Computed values

Calculations on a free-standing 2D crystal of NbSe2Cl2 with GLLB-SC yield an electron effective mass of 1.33 mₑ.
Experimentally, unstrained Ga4GeO8 (C2/m) has a volume of 10.84 Å³/atom (diffraction). Calculations on α-Ga4GeO8 in C2/m (+1.5% uniaxial strain along [010]) with GFN1-xTB (tight binding) yield a volume per atom of 12 Å³ per atom.
Calculations on HfGeW2Si2 in Amm2 with r2SCAN yield an electronic DOS in a window of about ±0.2 eV centered on the Fermi energy of 0.395 states/eV per atom.
With r²SCAN+D3(BJ), we obtain for Zr2WVS8 in Pmm2 a mass density of 4.675 g/cm3, a nearest-neighbor distance averaged over all atoms of 2.433 Å, an a-axis length of 3.348 Å, a unit-cell parameter b of 12.14 Å, a lattice constant c of 5.889 Å and a mean distance d_avg of the 6 nearest atoms from the V site of 2.402 Å.
With r2SCAN, we obtain for B2PSb in #26 a volume per atom of 15 Å³ per atom.
With PET-OMat-S (machine-learned potential), we obtain for CaYPd4Si2P2 in #99 (+3% [110] uniaxial strain) a volume per atom of 17 Å³ per atom.
Calculations on LaZnAl2Ga in #107 with vdW-DF-C09 yield an electronic DOS in a window of about ±0.2 eV centered on the Fermi energy of 0.345 states/eV per atom.
Calculations on CsSc5S8 in #12 with HSE06 yield a calculated band gap of 2.5 eV.